Simulation summary

rutile-type TiO$_{2}$ with 1 substitutional Sc on the Ti sublattice and 1 interstitial H per 16-formula-unit cell, lowest-energy configuration found, relaxed to zero stress, space group P1, parent rutile axes with a ≤ b by DFT-LDA (remark: not checked against measurements; the rutile cell can't hold a distortion that may lower it) → unit cell parameter a 4.519 Å, b 4.618 Å, lattice parameter c 2.938 Å, V$_{cell}$/Z 30.65 Å³, maximum absolute deviation of the lattice angles α, β, γ from 90° 0.6 degrees
FeB-type hafnium monosilicide (No. 62) by r2SCAN meta-GGA → unit-cell parameter a 6.8676 Å, b 3.7711 Å, lattice parameter c 5.2262 Å [experimental value: a = 6.889, b = 3.772, c = 5.223 Å (diffraction, on the paper's own axes)]
β-LiAl (Fd-3m) by r2SCAN meta-GGA → unit-cell parameter a 6.3437 Å [experimental value: a = 6.37 Å (NaTl type, 300 K)]
GaN (wurtzite), Lu content 25% of cation sites, fully relaxed Ga$_{36}$Lu$_{12}$N$_{48}$ supercell, one special quasi-random structure by HSE06 hybrid DFT (remark: not checked against measurements) → a lattice parameter 3.325 Å, lattice constant c 5.255 Å
KIn$_{4}$ (No. 139) by r2SCAN meta-GGA → unit-cell parameter a 4.860 Å, lattice parameter c 12.711 Å
perovskite-phase SrTiO$_{3}$ with La occupying 1 of the Sr sites and Al occupying 1 of the Ti sites in 4 formula units, lowest arrangement found, (111) film at +2% biaxial strain, space group P1, pseudocubic axes a ≤ b ≤ c by DFT-LDA (remark: not checked against measurements; for one orientation of the dopants) → unit cell parameter a 3.853 Å, b 3.855 Å, lattice parameter c 3.870 Å, V$_{cell}$/Z 57.45 Å³, mean bridging-anion bond angle between neighbouring octahedra 168.3 degrees, maximum absolute deviation of the lattice angles α, β, γ from 90° 1.4 degrees
cubic (zinc blende) Al$_{0.75}$Sc$_{0.25}$N with 4.17% cation substitution by Mg and 4.17% anion substitution by O, fully relaxed Al$_{34}$Sc$_{12}$Mg$_{2}$N$_{46}$O$_{2}$ supercell, one special quasi-random structure by DFT-LDA (remark: not checked against measurements) → a lattice parameter 4.467 Å
polar orthorhombic (Pca21) Hf0.5Zr0.5O2 with La on 12.5% of the cation sites and Ta on 12.5% of the cation sites, stress-free, one quasi-random Hf12Zr12La4Ta4O64 cell by r²SCAN+rVV10 (remark: not checked against measurements; the polar phase is strongly distorted) → a lattice parameter 5.363 Å, lattice parameter b 5.106 Å, lattice constant c 5.160 Å
rutile TiO$_{2}$/HfO$_{2}$ (110) superlattice, repeat unit of 1 then 3 cation planes, zero applied stress, Pm symmetry, ideal rutile parent-cell axes, a ≤ b by DFT (PBEsol) (remark: not checked against measurements) → unit cell parameter a 4.787 Å, b 4.787 Å, lattice parameter c 3.169 Å, V$_{cell}$/Z 36.30 Å³, maximum absolute deviation of the lattice angles α, β, γ from 90° 0.7 degrees
zinc- and titanium-codoped wurtzite GaN, with 16.7% and 16.7% of cation sites occupied, respectively, film orientation (0001), 0% biaxial strain, Ga$_{32}$Zn$_{8}$Ti$_{8}$N$_{48}$ simulation cell, one quasi-random structure by DFT-LDA (remark: not checked against measurements) → a lattice parameter 3.181 Å, lattice constant c 5.140 Å
polar orthorhombic (Pca21) HfO2 with Ce on 25% of the cation sites, stress-free, one quasi-random Hf24Ce8O64 cell by r2SCAN meta-GGA → a lattice parameter 5.324 Å, lattice parameter b 5.149 Å, lattice constant c 5.176 Å
L10 PtCd by DFT (PBEsol) → unit-cell parameter a 2.944 Å, lattice parameter c 3.837 Å
rocksalt-structured GaN with substitutional Zr (6.25% of cation sites) and charge-compensating cation vacancies (2.08% of cation sites), fully relaxed Ga$_{44}$Zr$_{3}$N$_{48}$ supercell, one special quasi-random structure by DFT (PBEsol) (remark: not checked against measurements) → a lattice parameter 4.251 Å
calcium- and titanium-codoped wurtzite GaN, with 8.33% and 8.33% of cation sites occupied, respectively, fully relaxed Ga$_{40}$Ca$_{4}$Ti$_{4}$N$_{48}$ supercell, one special quasi-random structure by HSE06 hybrid DFT (remark: not checked against measurements) → a lattice parameter 3.246 Å, lattice constant c 5.209 Å
wurtzite Al0.67Sc0.33N with Ga on 25% of the cation sites, stress-free, one quasi-random Al20Sc16Ga12N48 cell by DFT-LDA → a lattice parameter 3.251 Å, lattice constant c 5.018 Å
rock salt GaN with Sc on 20.8% of the cation sites, stress-free, one quasi-random Ga38Sc10N48 cell by r²SCAN+rVV10 → a lattice parameter 4.276 Å